Crystal; Symmetry; System; Functional; Cell volume per atom [Å³ per atom]; experimental value
Hf2SSe2Te; P3m1; -; rev-vdW-DF2; 26; -
NaGaAs; C2/m; -; PBEsol; 23; -
SrNiF6; R-3m; -; PBEsol; 12; volume 12.02 Å³/atom (diffraction)
Ag3AsSe4; P-43m; under biaxial strain of -0.8% in the (111) plane; HISS; 26; -